DFT results

Fe13Ge3 (Pm-3m), +1.5% uniaxial strain along [110], other dimensions held
functional: hybrid DFT (HSE06)
magnetization M: 2.30 μB/atom

Ir3Fe3Ni (Cmcm)
functional: DFT (r2SCAN)
remark: doubtful
magnetization M: 0.00 μB/atom

monoclinic GdTaO4 (gadolinium tantalate) (P2/c, no. 13)
functional: PBEsol+U
magnetization M: 1.17 μB/atom
experiment: GdTaO4 (C2/c): saturation moment per atom = 1.147 μB (powder, saturating magnetisation at 2 K and 9 T)

cubic perovskite strontium ferrate(IV) (Pm-3m, no. 221), +2% biaxial strain in the (001) plane
functional: hybrid DFT (HSE06)
magnetization M: 0.80 μB/atom
experiment: unstrained SrFeO3 (Pm-3m): saturation moment per atom = 0.7 μB (in a saturating field, 4 K, pulsed-field magnetization along [111])

Pd6NiBi (P4/mmm), +2% uniaxial strain along [001]
functional: LDA (VWN)
magnetization M: 0.14 μB/atom

tetragonal FeIn2S4 (iron indium sulfide) (I-4, no. 82), -1% biaxial strain in the (110) plane
functional: DFT (r2SCAN)
magnetization M: 0.57 μB/atom

hexagonal Co4PtNi (P-6m2, no. 187)
functional: vdW-DF
magnetization M: 1.29 μB/atom

Gd2CN2O2 (P-3m1)
functional: DD-RSH-CAM
magnetization M: 2.00 μB/atom

trigonal Mn2Co3Si (P-3m1, no. 164)
functional: DFT (r2SCAN)
magnetization M: 1.50 μB/atom

tetragonal CoNi2Pd (P4/mmm, no. 123)
functional: WC
magnetization M: 0.82 μB/atom

monoclinic C4H12Br4CuN2 (C2/c, no. 15), at 9 GPa
functional: HSE06+D3
magnetization M: 0.04 μB/atom

trigonal KAgRuCl6 (P312, no. 149)
functional: DFT (r2SCAN)
magnetization M: 0.22 μB/atom

orthorhombic FePtNi3 (Cmcm, no. 63), on the lattice of FeCoNi3
functional: SOGGA
magnetization M: 0.94 μB/atom

orthorhombic TiMnIrPt (Pmmm, no. 47)
functional: DFT (r2SCAN)
magnetization M: 0.96 μB/atom

Heusler MnCo2Si, -1.2% biaxial strain in the (001) plane
functional: hybrid DFT (HSE06)
magnetization M: 1.26 μB/atom
experiment: unstrained MnCo2Si (full-Heusler, Fm-3m): saturation moment per atom = 1.27 μB (bulk)

rhombohedral NpIr2 (R-3m, no. 166)
functional: DFT (PBEsol)
magnetization M: 0.00 μB/atom